[PBEsol] W3Mo4 (space group Fmm2), at 4 GPa: average volume per atom = 15.3 Å³/atom
[PET-MAD-S 1.6+D3(BJ) (machine-learned potential)] Ga3Al3Sb2PAs3 (space group Cm, No. 8), uniaxial strain ∥ [100]: -1.5%: average volume per atom = 23.7 Å³/atom
[PET-MAD-S 1.6 (machine-learned potential)] Zn2SSe (space group R3m, No. 160), 4.5 GPa: average volume per atom = 19.9 Å³/atom
[SevenNet-l3i5 (machine-learned potential)] RhBiSe (space group P213, No. 198), +1% biaxial strain parallel to (111): average volume per atom = 21.9 Å³/atom
[LAK] BaBiN3 (space group Pm-3m): average volume per atom = 17.4 Å³/atom
[PET-OMat-S (machine-learned potential)] Al5Ag (space group Pmma, No. 51): average volume per atom = 17.0 Å³/atom
[MS-B86bl] lithium aluminate (LiAlO2) (space group P63/mmc, No. 194), 12 GPa: average volume per atom = 9.2 Å³/atom [lab value: LiAlO2 (P41212) at ambient pressure: volume 10.52 Å³/atom (diffraction)]
[PBEsol] SrRu2O6 (space group P-31m), -0.75% biaxial strain in the (11-20) plane: average volume per atom = 13.4 Å³/atom
[SOGGA] Li4SiGeS6 (space group Cm, No. 8), -1.5% biaxial strain parallel to (001): average volume per atom = 18.8 Å³/atom
[rev-vdW-DF2] InScN2 (space group P-3m1, No. 164): average volume per atom = 14.2 Å³/atom
[MACE-MPA-0 (machine-learned potential)] Sr2Mo2CP2 (space group C2/m, No. 12), +1% biaxial strain parallel to (100): average volume per atom = 20.2 Å³/atom
[HSE06] MgBi2O4 (space group C2/m, No. 12), 4.5 GPa: average volume per atom = 13.6 Å³/atom